{"formula": "CuAlSTe", "sg": "No. 24", "xc": "PET-OMat-S (machine-learned potential)", "bulk modulus B0 [GPa]": 60}
{"formula": "Al5B2P2As5", "sg": "R3m", "case": "+1% biaxial strain in the (0001) plane", "xc": "SCAN", "effective mass of electrons [m₀]": 0.28}
{"formula": "Ge4SSe3", "sg": "No. 123", "xc": "PET-OMAD-S (machine-learned potential)", "second-order elastic constant C44 [GPa]": 15.29, "ν_VRH": 0.288, "longitudinal wave speed cL in a polycrystal [km s⁻¹]": 4.369, "transverse elastic wave velocity in the polycrystal [km s⁻¹]": 2.384, "θD from the mean sound velocity [K]": 287.4}
{"formula": "Pb3Cd3SSe5", "sg": "No. 156", "xc": "DFT-PBEsol", "formation energy per atom [eV/atom]": -0.51}
{"formula": "BaSrGa2", "sg": "No. 2", "case": "P-1 chemical order, 67% hetero-pairs", "xc": "DFT (LDA)", "remark": "doubtful: the cells may differ in a second way, such as a distortion that only some of them made, so their differences needn't come from the stated change", "density of electronic states g(E) within roughly 0.4 eV on either side of the Fermi level [states/eV per atom]": 0.625}
{"formula": "Cs2RbKCd4Sb4", "sg": "No. 12", "case": "under an applied pressure of 6 GPa", "xc": "TASK", "remark": "doubtful: the cell's symmetry or starting geometry may have kept it from a lower structure", "calculated E_gap [eV]": 0.24}
{"formula": "CsLiHgF6", "sg": "P-31c", "xc": "PET-MAD-S 1.6 (machine-learned potential)", "volume per atom [Å³ per atom]": 18.6}
{"formula": "CsRbO8BrCl", "sg": "No. 160", "xc": "DFT-PBEsol", "photon energy at which the absorption coefficient reaches 10 μm⁻¹ [eV]": 4.922, "reflectivity at 589 nm [%]": 7.032, "real refractive index (589 nm)": 1.722, "589 nm extinction coefficient": 0.000, "real refractive index (193 nm)": 2.140, "193 nm extinction coefficient": 0.073}
{"formula": "KBaP", "sg": "No. 216", "xc": "DFT (LDA)", "Hill shear modulus [GPa]": 12.69, "isotropic Young's modulus in the Voigt–Reuss–Hill (VRH) scheme [GPa]": 33.21, "second-order elastic constant C11 [GPa]": 52.28, "second-order elastic constant C12 [GPa]": 17.26, "second-order elastic constant C44 [GPa]": 10.21}
{"formula": "InAl3BAs5", "sg": "Cm", "xc": "hybrid DFT (HSE06)", "mass density [g/cm³]": 4.444, "mean nearest-neighbor separation [angstrom]": 2.329, "unit-cell parameter a [angstrom]": 13.01, "b-axis length [angstrom]": 3.918, "c lattice constant [angstrom]": 9.694, "β angle of the conventional unit cell [°]": 118.5}
{"formula": "Sr2Sc2O5", "sg": "No. 123", "case": "-1% uniaxial strain parallel to [100]", "xc": "SCAN+rVV10", "ΔE vs. the undeformed cell [meV atom⁻¹]": 0.144, "uniaxial stress (+ tensile, − compressive) [GPa]": -0.378}
{"formula": "BS", "sg": "No. 42", "xc": "HSEsol", "calculated direct gap Eg,dir [eV]": 4.187, "median photon energy of the optical transitions [eV]": 8.234}
{"formula": "XeF2", "sg": "I4/mmm", "case": "at 2 GPa", "xc": "r2SCAN+D3(BJ)", "minimum optical phonon frequency ω_min at the Γ point (imaginary modes negative) [cm^-1]": 146.5}
{"formula": "MnPd8", "sg": "No. 139", "xc": "DFT (r2SCAN)", "remark": "doubtful: two programs disagree under PBEsol", "net spin moment [Bohr magnetons per atom]": 0.77}
{"formula": "In5Br4I", "sg": "No. 12", "xc": "DFT (r2SCAN)", "unit-cell parameter a [angstrom]": 15.52, "b-axis length [angstrom]": 4.741, "c lattice constant [angstrom]": 11.61, "mass density [g/cm³]": 4.544, "mean nearest-neighbor separation [angstrom]": 3.238, "β angle of the conventional unit cell [°]": 119.2}
{"formula": "ZrScCu", "sg": "P4/nmm", "xc": "DFT-PBEsol", "density of electronic states g(E) within roughly 0.2 eV on either side of the Fermi level [states/eV per atom]": 1.204}
{"formula": "ZrCo5", "sg": "No. 216", "case": "-1.2% uniaxial strain parallel to [111]", "xc": "SevenNet-l3i5 (machine-learned potential)", "volume per atom [Å³ per atom]": 12.7}
{"formula": "quaternary Heusler MnFeCoGa", "sg": "F-43m", "xc": "OFR2", "net spin moment [Bohr magnetons per atom]": 1.21, "measured": "saturation moment per atom 0.8 μB (5 K, SQUID magnetometry)"}
{"formula": "HfZr3Sb2As2", "sg": "No. 156", "xc": "DFT (r2SCAN)", "Hill shear modulus [GPa]": 64.88, "isotropic Young's modulus in the Voigt–Reuss–Hill (VRH) scheme [GPa]": 163.8, "second-order elastic constant C11 [GPa]": 169.2, "second-order elastic constant C12 [GPa]": 76.19, "second-order elastic constant C13 [GPa]": 89.58, "second-order elastic constant C33 [GPa]": 188.5}
{"formula": "La2Pt8NiPd", "sg": "No. 194", "xc": "DFT (r2SCAN)", "formation energy per atom [eV/atom]": -0.77}
{"formula": "InFeIr2", "sg": "No. 225", "xc": "DFT-PBEsol", "density of electronic states g(E) within roughly 0.2 eV on either side of the Fermi level [states/eV per atom]": 0.960, "average electron speed at the Fermi level [10⁵ m/s]": 1.863, "spin polarisation in the vicinity of the Fermi level [%]": -80.67, "Hill shear modulus [GPa]": 44.03, "isotropic Young's modulus in the Voigt–Reuss–Hill (VRH) scheme [GPa]": 124.1, "second-order elastic constant C11 [GPa]": 243.2}
{"formula": "CdSr2IrO5", "sg": "Immm", "xc": "DFT (r2SCAN)", "mass density [g/cm³]": 7.103, "mean nearest-neighbor separation [angstrom]": 2.174, "unit-cell parameter a [angstrom]": 3.758, "b-axis length [angstrom]": 6.011, "c lattice constant [angstrom]": 11.59, "average distance from the Ir site to its 6 nearest neighbors [angstrom]": 1.988}
{"formula": "PtGeS", "sg": "Pca21", "xc": "DFT (r2SCAN)", "volume per atom [Å³ per atom]": 17.1}
{"formula": "Cr3VAl4", "sg": "No. 123", "xc": "PET-OMat-S (machine-learned potential)", "remark": "without LO-TO splitting", "highest-frequency Γ mode without LO–TO splitting [cm^-1]": 325}